Calculated properties

compound & symmetry & case & measured & method & remark & result \\
\hline
Fe2Co2Ni & R3m & -1.5% biaxial strain in the (0001) plane & - & PBE & - & lattice strain perpendicular to the (0001) planes 0.837 % \\
Sr2TiRuO6 & P4/mmm & +1.5% biaxial strain in the (001) plane & - & PBE & - & lattice parameter a 5.694 Å; unit-cell edge length c 3.856 Å; density 5.580 g/cc; ⟨d$_{NN}$⟩ 2.126 Å; shortest O–neighbor distance in the first coordination shell 1.928 Å; maximum first-shell bond length around oxygen 2.032 Å \\
Ge1 N8 Si5 & Pm, no. 6 & - & - & PBE & - & reciprocal of the direction-averaged inverse hole effective mass 1.101 m_e \\
Ru & Fm$\bar{3}$m, no. 225 & - & Ru (P63/mmc): longitudinal speed of sound 6.53 km/s; Ru (hcp, P63/mmc): Poisson's ratio 0.25, transverse speed of sound 3740 m/s; Ru (hexagonal, P63/mmc): Debye temperature 600 K & PBE & - & C$_{44}$ 241.3 GPa; ν (Hill average) 0.253; polycrystalline longitudinal elastic wave velocity v$_{l}$ 6.747 km/s; v$_{t}$ (polycrystal) 3.880 km/s; θ$_{D}$ from the mean sound velocity 534.7 K \\
C5 Ge1 Si4 & R3m, no. 160 & - & - & GFN1-xTB (tight binding) & doubtful: it relaxed to a cell whose proportions differ from the given one's by over 8% & average volume per atom 11.9 Å³ per atom \\
In2AlAs3 & C222 & - & - & PBEsol & - & E$_{f}$ -0.27 eV/atom \\
O2 V1 & P4$_{2}$/mnm, no. 136 & on the lattice of SnO2 & unstrained O2 V1 (low-temperature phase, P21/c): highest zone-centre phonon 710 cm⁻¹ (infrared-active, E perpendicular to a_m, infrared spectroscopy) & PBEsol & without LO-TO splitting & highest phonon wavenumber at q = 0 (without LO–TO splitting) 436 1/cm \\
Ag1 Bi2 Br1 S3 & P2$_{1}$/m, no. 11 & +2.4% uniaxial strain along [100] & - & HSE06 & - & calculated VBM–CBM gap 1.30 eV \\
antifluorite Na$_{2}$O & - & +2.4% biaxial strain in the (110) plane & - & PET-OMat-S (machine-learned potential) & - & strain energy 4.492 meV/atom; direction-averaged in-plane stress σ$_{ip}$ (positive for tension) 1.955 GPa \\
NbMoN2Br2 & P-6m2 & on the lattice of NbMoN2I2 & - & PBE+D3(BJ) & - & ⟨d$_{NN}$⟩ 2.244 Å; average of the 3 shortest interatomic distances from the Br site 2.661 Å \\
As1 Ca2 F1 & R$\bar{3}$m, no. 166 & at 10 GPa & - & LDA & - & average volume per atom 17.3 Å³ per atom \\
Au2 In2 O3 Se3 & C2, no. 5 & - & - & HSE06@PBE & - & calculated VBM–CBM gap 0.52 eV \\
Fe2 O6 Pb1 Sn1 & R3, no. 146 & - & - & PW91 & - & net magnetization 0.00 μB per atom \\
Rh2 Si2 Th1 & I4/mmm, no. 139 & - & - & WC & - & electronic density of states near the Fermi level (within about 0.2 eV) 0.539 states/eV per atom \\
C1 N1 Nb1 Ta1 & P6$_{3}$mc, no. 186 & - & - & PBEsol & - & calculated VBM–CBM gap 0.00 eV \\
Al1 Lu1 O3 & P6$_{3}$/mmc, no. 194 & - & - & PBE+D4 & - & calculated VBM–CBM gap 3.75 eV \\
Hf1 O4 Zr1 & P$\bar{4}$m2, no. 115 & -3% biaxial strain in the (001) plane & - & HSE06@PBE & - & calculated minimum direct band gap 6.432 eV \\
S3 Ta1 Te1 W1 & P3m1, no. 156 & - & - & PBE+D3(BJ) & - & E$_{f}$ -0.83 eV/atom \\
Cs2 O6 S2 Zn1 & R$\bar{3}$m, no. 166 & - & - & PBEsol & - & electron effective mass 0.52 m_e \\
Ag1 Cu2 Ni1 & I$\bar{4}$m2, no. 119 & -1.2% uniaxial strain along [110] & - & EAM (force field) & - & average volume per atom 13.3 Å³ per atom \\
rosiaite-type PbSb$_{2}$O$_{6}$ & - & +2.4% biaxial strain in the (10-10) plane, other dimensions held & - & rev-vdW-DF2 & - & reciprocal of the direction-averaged inverse hole effective mass 0.725 m_e; strain energy 10.31 meV/atom; direction-averaged in-plane stress σ$_{ip}$ (positive for tension) 4.122 GPa \\
As3 Ga2 In2 Sb1 & R3m, no. 160 & +0.75% uniaxial strain along [0001] & - & PBEsol & - & average lateral strain -0.187 % \\
Co3NiSi8 & R-3m & at 20 GPa & - & PBE & - & lattice parameter a 3.679 Å; unit-cell edge length c 36.11 Å; density 5.416 g/cc; ⟨d$_{NN}$⟩ 2.235 Å; shortest Si–neighbor distance in the first coordination shell 2.214 Å; maximum first-shell bond length around silicon 2.611 Å \\
Ga1 Se1 & P$\bar{6}$m2, no. 187 & - & volume 24.14 Å³/atom (diffraction) & SevenNet-0+D3(BJ) (machine-learned potential) & - & average volume per atom 24.8 Å³ per atom \\
Fe2 Ni3 & I4/mmm, no. 139 & - & - & PET-OMat-S (machine-learned potential) & - & lowest zone-centre optic mode frequency (negative when imaginary) 154.8 1/cm \\
Al1 As3 Ga2 & P3m1, no. 156 & -2.4% biaxial strain in the (10-10) plane & - & PBE & - & average volume per atom 23.1 Å³ per atom \\
Hf2 N3 Nb1 & Immm, no. 71 & on the lattice of Ti2NbN3 & - & LAK & - & electronic density of states near the Fermi level (within about 0.2 eV) 0.267 states/eV per atom \\
O9 Pb3 Ti2 Zr1 & P4/mmm, no. 123 & - & - & SevenNet-l3i5 (machine-learned potential) & - & average volume per atom 13.4 Å³ per atom \\
Ge1 Hf1 Rh1 & P$\bar{6}$2m, no. 189 & - & - & r2SCAN & - & electronic density of states near the Fermi level (within about 0.2 eV) 0.576 states/eV per atom \\
Li2 Mg1 O7 Ta2 & I4/mmm, no. 139 & - & - & PBEsol & - & electron effective mass 0.43 m_e \\
Ge4 S1 Se2 Te1 & Pm, no. 6 & -2.25% uniaxial strain along [010], other dimensions held & - & LDA & doubtful: the gap is so narrow that the bands may be inverted & reciprocal of the direction-averaged inverse hole effective mass 0.301 m_e \\
Fe1 Mn1 Pd2 & Pmmm, no. 47 & - & - & PBE & not the ground state & electronic density of states near the Fermi level (within about 0.2 eV) 0.825 states/eV per atom; Fermi-surface average of v$_{F}$ 3.475 10⁵ m/s; spin polarization near the Fermi level -64.82 %; maximum spin magnetic moment on a single atom 3.795 μB \\